When a (001) film of Sr2VO4 (about 13 Å thick, with Pb for the outermost Sr) is calculated with DFT (r2SCAN), the vacuum work function is 3.00 eV.

We ran DFT (PBEsol) on Hf substituting for La (Hf_La) in rhombohedral LaAlO3 (1 in 8) and found that its ΔE_sub is 4.10 eV.

We ran optB88-vdW on Sn4S7Se in Pm (remark: doubtful: it includes the strain energy of another functional's geometry) and found that its heat of formation is -0.53 eV atom⁻¹.

When the TiW2CN2 (11-20) surface in P-6m2 (5.7 Å film) is calculated with DFT (PBEsol), the mean nearest-neighbour distance is 2.049 Å, the film thickness t from the outermost nuclear positions is 4.150 Å and the shortest interatomic distance is 1.964 Å.

We ran DFT (PBE) on the GaAl2Sb2As (100) surface in Imm2 (8.6 Å film) and found that its electron affinity is 4.01 eV.

We ran RPBE on a slab cut parallel to the (001) plane of Fe (about 7 Å thick, with Mn for the outermost Fe) and found that its net magnetic moment μ is 2.81 μB per atom.

When the (110) surface of Heusler TiFe2Sn in Fm-3m (4.2 Å film) is calculated with DFT (PBEsol) (remark: doubtful), the N(E) within ~0.2 eV of EF is 1.615 states/eV per atom.

In the lab, bulk Li3N (P6/mmm) shows a band gap of 2.2 eV (300 K). When the α-Li3N (10-10) surface (15.6 Å film) is calculated with DFT (r2SCAN), the calculated energy band gap is 1.20 eV.

We ran HSE06@PBE on ordered NaCl0.5Br0.5 in R-3m and found that its calculated energy band gap is 5.69 eV.

We ran DFT (LDA) on the ordered CaSn0.5Ge0.5 (010) surface in Amm2 (9.3 Å film) and found that its vacuum work function is 3.62 eV.

When ZnSiN2 in R3m is calculated with DFT (PBE), the mh* (harmonic average over directions) is 0.561 m_0.

In the lab, TiO2 (phase not stated) shows a density of 4170 kg/m³ (rhombic form). When TiO2 in Pnma is calculated with DFT (r2SCAN), the length of lattice vector a is 5.940 Å, the b lattice parameter is 3.741 Å, the c-axis length is 9.021 Å, the theoretical density is 2.647 g/cm3, the mean nearest-neighbour distance is 1.831 Å and the shortest interatomic distance is 1.776 Å.

When ordered Ge0.375Sn0.625 in Cm is calculated with DFT (r2SCAN), the N(E) within ~0.4 eV of EF is 0.055 states/eV per atom.

In the lab, FeB4 (Pnnm) shows a = 4.579, b = 5.298, c = 2.999 Å (orthorhombic Pnnm, single crystal X-ray diffraction, on the paper's own axes). When FeB4 in Pnnm is calculated with DFT (PBEsol), the length of lattice vector a is 4.471 Å, the b lattice parameter is 5.266 Å, the c-axis length is 2.989 Å, the theoretical density is 4.676 g/cm3, the mean nearest-neighbour distance is 1.759 Å and the shortest interatomic distance is 1.701 Å.

When the Fe2Ni (0001) surface in P-3m1 (4.9 Å film) is calculated with DFT (PBE), the specific surface energy is 2.10 J/m².

When CoB in Pnma is calculated with DFT (LDA) (remark: doubtful), the N(E) within ~0.2 eV of EF is 0.213 states/eV per atom.

We ran SCAN on InGaAl2Sb4 in I-42m and found that its calculated width of the largest electronic gap close to EF is 0.662 eV and its calculated energy gap between occupied and unoccupied states is 0.662 eV.

We ran SevenNet-l3i5+D3(BJ) (machine-learned potential) on CuGaPCl in R3m and found that its elastic stiffness constant C44 is 20.14 GPa, its νH is 0.317, its longitudinal sound velocity vl (polycrystalline) is 4.787 km/s, its polycrystalline shear wave velocity is 2.476 km/s and its elastic-constant Debye temperature TD is 305.9 K.

Experiment gives the (110) surface of InP (F-43m) a surface energy of 0.86 J/m² ((110) face, fracture surface energy). When the ZB InP (110) surface (4.2 Å film) is calculated with PET-OMAD-S (machine-learned potential), the specific surface energy is 0.59 J/m².

In experiments on bulk ZrSiO4 (body-centred tetragonal, I41/amd), the band gap is 6.5 eV (approximate experimental value). When the (110) surface of ZrSiO4 in I41/amd (9.4 Å film) is calculated with HSE06@PBE, the calculated energy band gap is 6.32 eV.

We ran DFT (LDA) on 2H-MoS2 in P63/mmc (under +1.5% of biaxial strain in the (0001) plane) and found that its calculated width of the largest electronic gap close to EF is 0.709 eV and its calculated energy gap between occupied and unoccupied states is 0.709 eV.

When the ordered Sn0.5Ge0.5 (0001) surface in R-3m (14.4 Å film, hydrogen-capped) is calculated with DFT (PBEsol) (remark: doubtful: the k-points may have missed a band edge, or a crossing of bands), the IP is 4.62 eV.

We ran MACE-MPA-0 (machine-learned potential) on the (001) surface of WMo in P21/m (10.4 Å film) and found that its specific surface energy is 3.20 J/m².

When In6GaB2Al3Sb12 in P1 is calculated with MACE-MPA-0 (machine-learned potential), the atomic volume is 30.8 A^3/atom.